Compound & Symmetry & Case & measured & Functional & Average volume per atom [Å3/atom] \\
\hline
Hf4Al2CN & No. 164 & - & - & MS-PBEl & 16 \\
MgZnSn2As4 & No. 82 & - & - & r2SCAN meta-GGA & 26 \\
zincite (zinc(II) oxide) & - & uniaxial strain ∥ [1-100]: +1% & unstrained ZnO (P63mc): volume 11.90 Å³/atom (298 K, diffraction) & DFT (PBEsol) & 12 \\
AlB2N3 & No. 186 & pressurized to 4 GPa & - & r2SCAN meta-GGA & 7 \\
AlGa2 & No. 227 & - & - & DFT (PBEsol) & 18 \\
AgCuZnSiTe2Se2 & No. 1 & - & - & HSE06 hybrid DFT & 26 \\
ScCu2GaO4 & No. 164 & pressurized to 8 GPa & - & PET-OMat-S+D3(BJ) (machine-learned potential) & 11 \\
CsMg4PAs2 & No. 123 & ε_biax = +2% in the (100) plane & - & DFT-LDA & 26 \\
RuAsSe & No. 14 & - & - & DFT (PBEsol) & 17 \\
Sb4Se4BrCl3 & No. 8 & - & - & r2SCAN+D3(BJ)-ATM & 29 \\
TaNb2W3 & No. 38 & - & - & DFT-LDA & 16 \\
CuGeP2 & No. 122 & - & - & DFT (PBEsol) & 18 \\